DFT results

crystal & symmetry & case & functional & computed band gap [eV] & measured \\
\hline
NaRb$_2$TlF$_6$ & R-3 & -2.25% (0001) biaxial strain & HSE06 & 5.73 & - \\
chalcopyrite MgSiAs2 & I-42d & - & HSE06 & 1.84 & band gap 1.83 eV \\
SrAuSn & P4/nmm & - & HISS & 0.00 & - \\
KTlSi & P-6m2 & - & r2SCAN & 0.00 & - \\
BeCd$_3$Te$_4$ & I-42m & - & evGW@r2SCAN & 2.34 & - \\
WCo$_2$Ni & P4/mmm & - & HSE06 & 0.00 & - \\
half-Heusler TiCoAs & - & pressure: 12 GPa & DD-r2SCANH & 1.80 & - \\
Ag2GaBSe4 & I-4 & on the lattice of Ag2InBSe4 & HSEsol & 1.50 & - \\
PdNiSb & F-43m & - & PBEsol & 0.00 & - \\
W2TiSiC4 & P3m1 & +2% biaxial strain in the (0001) plane & BEEF-vdW & 0.00 & - \\
Ni$_5$As & Cmmm & - & rev-vdW-DF2 & 0.00 & - \\
ZnSiF6 & R-3 & - & HSE03 & 8.22 & - \\